Calculated properties

We ran PBE on Bi1 Li1 O6 Zr2 (P4/mmm) and found that its lowest optical phonon at the zone centre (negative if imaginary) is -236.9 cm⁻¹.
When Li2BiNbO6 (R3) is calculated with PBE, the mean electron effective mass is 0.78 m_e.
We ran PBE on B3N2P (Imm2) and found that its formation energy is -0.5 eV/atom.
When Hg1 Pb3 Se4 (R-3m) is calculated with MACE-MPA-0 (machine-learned potential), the formation energy is -0.4 eV/atom.
When ordered Al₀.₅Ga₀.₅N (R-3m) is calculated with r2SCAN, the lowest optical phonon at the zone centre (negative if imaginary) is 201.8 cm⁻¹, the mean electronic relative permittivity is 5.771, the long-wavelength refractive index (mean over directions) is 2.402 and the birefringence (extraordinary less ordinary index) is 0.008. As measured, Al0.5Ga0.5N (alloy, P63mc) has an electronic permittivity of 4.4 (film, in the basal plane, infrared ellipsometry).
When AgTaO3 (Pm-3m) (-2% biaxial strain in the (001) plane) is calculated with LDA, the energy relative to the unstrained cell is 17.75 meV/atom and the mean in-plane stress, positive in tension is -12.56 GPa.
When Ag1 F1 S1 Sr1 (P4/nmm) ([001] axis strained uniaxially by -1.2%) is calculated with PBEsol (remark: without LO-TO splitting), the highest zone-center phonon frequency is 311 cm-1.
We ran r2SCAN on Hf2 O6 Rb1 Sc1 (Amm2) and found that its lattice constant a is 8.144 Å, its lattice constant b is 5.696 Å, its lattice constant c is 5.953 Å, its density is 7.016 g/cm³, its mean distance to the nearest neighbour is 2.093 Å and its shortest distance from Hf to its first shell of neighbours is 2.017 Å.
We ran PBE on MgF2 (P42/mnm) (on the lattice of MnF2) and found that its calculated smallest direct gap is 5.938 eV.
When Hf1 Nb2 O8 W1 (C2/m) is calculated with PET-OMat-S (machine-learned potential), the lowest optical phonon at the zone centre (negative if imaginary) is -65.11 cm⁻¹.
We ran LDA on ordered GaP₀.₅As₀.₅ (Cm) (biaxially strained by -2% in the (100) plane) and found that its calculated smallest direct gap is 1.120 eV. Experiment gives GaP0.5As0.5 (alloy, F-43m) a smallest direct gap of 2.04 eV (polycrystal, 1e+17 carriers per cm³, 300 K, electroreflectance).
When Ag1 Al3 Cu1 (Cm) (+2.4% [100] uniaxial strain, lateral dimensions fixed) is calculated with SCAN, the calculated band gap is 0.0 eV.
When CsCl-type AlNi (biaxially strained by +1.5% in the (111) plane) is calculated with EAM (force field) (remark: without LO-TO splitting), the highest zone-center phonon frequency is 329 cm-1.
We ran PBE on O2 Pb1 S1 Ti1 (P4/mmm) (remark: doubtful: the gap is so narrow that the bands may be inverted) and found that its mean electron effective mass is 0.60 m_e.
We ran PBEsol on O6 Ru1 Sr2 Zr1 (I4/m) ((100) in-plane biaxial strain of -2.4%, no out-of-plane cell relaxation) and found that its calculated band gap is 0.0 eV.
We ran r2SCAN on CoNiGeSi (Pmm2) (-2% biaxial strain in the (100) plane) and found that its lattice constant a is 3.074 Å, its lattice constant b is 3.293 Å, its lattice constant c is 4.668 Å, its density is 7.671 g/cm³, its mean distance to the nearest neighbour is 2.306 Å and its shortest distance from Co to its first shell of neighbours is 2.325 Å.